When NbScSi$_2$ [No. 26] is calculated with DFT (r2SCAN), the ΔH$_f$ is -0.77 eV per atom. When TiOCl [No. 59] is calculated with r2SCAN+D3(BJ), the mean atomic volume is 16.0 Å³/atom. Measurements on TiOCl (Pmmn) find a volume of 17.14 Å³/atom (diffraction). We ran PET-OMat-S (machine-learned potential) on SnHgN$_2$ [No. 156] and found that its mean atomic volume is 17.0 Å³/atom. When the (111) facet of Ge (H-passivated thin film, t = 16.3 Å) is calculated with PBE+D3, the CBM depth below vacuum is 4.16 eV. When a neutral O vacancy (site 4 of 8) in SnGeSi6O16 [C2] (24-atom cell, from the pure elements) is calculated with DFT (r2SCAN), the ΔE$_f$ is 3.67 eV. When a sheet of ZrPt2Se2S4 is calculated with SevenNet-0 (machine-learned potential), the alloy formation energy referenced to the corresponding Zr$_3$Se$_2$S$_4$ and Pt$_3$Se$_2$S$_4$ sheets is 33.71 meV/atom. When a two-dimensional (2D) nanosheet of Ge$_2$Sb$_2$Se$_5$ [No. 164] (2 layers thick) is calculated with r2SCAN+rVV10, the VBM depth below vacuum is 5.04 eV. We ran r2SCAN+D3(BJ) on Ge3C [R3m] and found that its N(E) within ~0.4 eV of E$_F$ is 0.105 states/eV per atom. When MoWSi$_4$ [No. 123] is calculated with DFT-PBEsol (remark: doubtful: it includes the strain energy of another functional's geometry), the ΔH$_f$ is -0.52 eV per atom. We ran DFT-PBEsol on Zr$_2$SiGeO$_8$ [No. 82] and found that its calculated largest energy gap near the Fermi level is 4.091 eV and its calculated occupied-unoccupied gap is 4.091 eV. We ran r2SCAN+D3(BJ)-ATM on a N atom occupying an O lattice site (N$_{O}$) in N-phase NbNaO$_3$ (substituted fraction x = 1/18) and found that its calculated largest energy gap near the Fermi level is 1.400 eV and its calculated occupied-unoccupied gap is 0.000 eV. In the lab, undoped NbNaO3 (Pbcm) shows a band gap of 3.4 eV (photoconductivity). We ran DFT-PBE on Mo and found that its Poisson's ratio from the Hill-averaged bulk and shear moduli is 0.306, its polycrystalline longitudinal sound velocity is 6.402 km/s, its polycrystalline transverse sound velocity is 3.383 km/s and its θ$_D$^el is 448.8 K. In the lab, Mo (Im-3m) shows a Poisson's ratio of 0.307, a longitudinal speed of sound of 6.29 km/s (293 K), a transverse speed of sound of 3505 m/s (293 K) and a Debye temperature of 459 K. We ran HSE06@PBE on monoclinic GaInO$_3$ [No. 12] and found that its calculated band gap is 3.11 eV. Experimentally, it has a band gap of 3.3 eV (β-Ga2O3 type, approximate). We ran DFT (r2SCAN) on the (010) facet of VTaO$_5$ [No. 11] (d$_{slab}$ = 3.7 Å) and found that its VBM depth below vacuum is 7.20 eV. We ran HSE06@PBE on LiH2OCl [Cmcm] and found that its calculated band gap is 6.72 eV. We ran DFT-PBEsol on the (010) facet of CrPbO$_4$ [No. 65] (d$_{slab}$ = 10.1 Å) and found that its surface energy is 0.55 J m-2. We ran DFT (LDA) on the (100) facet of HfSiSe [No. 129] (d$_{slab}$ = 7.2 Å) and found that its VBM depth below vacuum is 4.88 eV. When LiNa$_4$F$_5$ [No. 166] is calculated with AM05, the calculated largest energy gap near the Fermi level is 6.492 eV and the calculated occupied-unoccupied gap is 6.492 eV. We ran PBE+D3 on the (100) surface of InGa2Al2Sb5 [Imm2] (6.7 Å film) and found that its VBM depth below vacuum is 4.71 eV. When the (010) facet of B$_5$N$_2$P$_3$ [No. 44] (d$_{slab}$ = 22.2 Å) is calculated with DFT-PBE, the average nearest-neighbor distance is 1.709 Å, the slab thickness d between the centres of the outermost atoms is 21.05 Å and the shortest interatomic distance is 1.512 Å. We ran PBE+D4 on a neutral Br vacancy (site 2 of 3) in CsAlBr4 [Pnma] (24-atom cell) and found that its total spin moment per cell is 1.005 μB and its largest atomic spin magnetic moment is 0.193 μB. We ran PET-OMat-S (machine-learned potential) on a Cl atom occupying a S lattice site (Cl$_{S}$) (next to 3 Nb) in MoNbS$_4$ [No. 187] (substituted fraction x = 1/16) (remark: doubtful: it includes the strain energy of another functional's geometry) and found that its substitutional energy is -0.97 eV. We ran PBE+U on the (11$\bar{2}$0) facet of HgZnTe$_2$ [No. 160] (d$_{slab}$ = 9.0 Å) (remark: doubtful: it includes the strain energy of another functional's geometry) and found that its surface energy is 0.14 J m-2. When In$_8$Sb$_7$As [No. 42] is calculated with PBEsol+D3, the ΔH$_f$ is -0.09 eV per atom. When the (110) facet of zircon-type ZrSiO$_4$ (d$_{slab}$ = 7.0 Å) is calculated with HSE06@PBE, the calculated band gap is 6.19 eV. In experiments on bulk ZrSiO4 (I41/amd), the band gap is 7.1 eV (estimate from synchrotron-excited luminescence spectra). We ran MS2 on Ni$_2$Ti$_2$SiGe [No. 31] (remark: doubtful: it includes the strain energy of another functional's geometry) and found that its excess enthalpy over a mechanical mixture of Pnma TiNiGe and Pnma TiNiSi is -0.096 meV/atom. When rock-salt NaF [No. 225] is calculated with DFT (r2SCAN), the calculated largest energy gap near the Fermi level is 6.957 eV and the calculated occupied-unoccupied gap is 6.957 eV. Measurements on it find a band gap of 11.5 eV (approximate). When the (110) facet of stishovite (SiO$_2$) [No. 136] (d$_{slab}$ = 5.9 Å) is calculated with HSE06@PBE, the calculated band gap is 6.21 eV. Experiment gives bulk SiO2 (P42/mnm) an optical gap of 8.75 eV (single crystal, 290 K, optical absorption threshold). When TlNa$_3$Te$_3$ [No. 221] is calculated with DFT-PBEsol, the mean atomic volume is 34.3 Å³/atom. We ran DFT-PBE on Zr$_2$HfS$_3$ [No. 155] and found that its ΔH$_f$ is -1.60 eV per atom. When Nb$_4$LiNa$_3$N$_8$ [No. 166] is calculated with DFT-PBEsol (remark: doubtful: the cell and its end members may not have kept one structure), the excess enthalpy over a mechanical mixture of R$\bar{3}$m NaNbN$_2$ and R$\bar{3}$m LiNbN$_2$ is 16.36 meV/atom. We ran DFT (r2SCAN) on a neutral vacant Te site (Va$_{Te}$) (site 3 of 4) in Mo$_3$WSe$_4$Te$_4$ [No. 156] (pure-element reservoirs, 36-atom supercell) (remark: doubtful: it includes the strain energy of another functional's geometry) and found that its ΔE$_f$ is 2.41 eV.